ordered BaS₀.₅Se₀.₅ (space group R3̄m), [0001] axis strained uniaxially by -1.6% by HLE16 → theoretical smallest direct gap 3.596 eV
lithium niobate (space group P1̄) by r²SCAN → average volume per atom 12.3 Å³/atom [measured: LiNbO3 (R3c): volume = 10.55 Å³/atom (diffraction)]
Ti₂NbGeSi₅ (space group C2) by PET-MAD-S 1.6 (machine-learned potential) → Voigt–Reuss–Hill shear modulus 119.3 GPa, modulus of elasticity (Hill average) 278.8 GPa, isotropic Poisson ratio (VRH) 0.168, longitudinal sound velocity vl (polycrystalline) 7.620 km/s, aggregate shear-wave velocity VS 4.813 km/s, θD^el 648.2 K
ordered BeHg₀.₅Zn₀.₅Se₂ (space group Cm) by HSE06 → theoretical smallest direct gap 2.058 eV
YTiInAl (space group P4mm), fixed YScInAl cell by LDA → total magnetic moment per atom 0.15 μB/atom
RbSnSb (space group R3m), fixed RbSnAs cell by HSE06 → theoretical band gap 1.00 eV
Sr₂TeI₂ (space group P3̄m1), (0001) biaxial strain, ε = -1% by LDA → lowest optical-branch frequency at the BZ center (negative for an imaginary mode) 47.20 cm-1
In₂GaPBi₂ (space group P3m1) by GGA-PBEsol (remark: without LO-TO splitting) → highest phonon wavenumber at q = 0 (without LO–TO splitting) 285 cm-1
IrPdCuGa (space group F4̄3m), at p = 5 GPa by optB88-vdW → density of states within about 0.2 eV of the Fermi energy 0.358 states/eV per atom, average vF 5.586 10⁵ m/s
Zn₂HfO₄ (space group C2/m) by MACE-MPA-0+D3(BJ) (machine-learned potential) → average volume per atom 12.8 Å³/atom
Al3P2As (space group Imm2), at 1 GPa by r²SCAN → distance from Al to its farthest first-shell neighbor 2.442 Å, relative volume change -1.129 %
YIn2Al (space group P4/mmm) by PET-OMAD-S (machine-learned potential) → Voigt–Reuss–Hill shear modulus 39.54 GPa, modulus of elasticity (Hill average) 99.02 GPa, elastic stiffness constant C11 109.3 GPa, elastic stiffness constant C12 41.28 GPa, elastic stiffness constant C13 46.31 GPa, elastic stiffness constant C33 113.3 GPa
PtPd₃Mn₄ (space group I4/mmm), [100] axis strained uniaxially by -3.6% by LDA → density of states within about 0.4 eV of the Fermi energy 0.584 states/eV per atom, maximum atom-resolved spin moment 3.576 Bohr magnetons
PtIr₂Cu₃ (space group P6̄m2), (0001) biaxial strain, ε = +1.5% by MACE-MPA-0 (machine-learned potential) (remark: without LO-TO splitting) → highest phonon wavenumber at q = 0 (without LO–TO splitting) 212 cm-1
ZrHf₂W (space group P4/mmm) by GGA-PBEsol → lowest optical-branch frequency at the BZ center (negative for an imaginary mode) 86.43 cm-1
YbHgSn (space group P6₃mc), (0001) biaxial strain, ε = -1% by r²SCAN (remark: without LO-TO splitting) → highest phonon wavenumber at q = 0 (without LO–TO splitting) 144 cm-1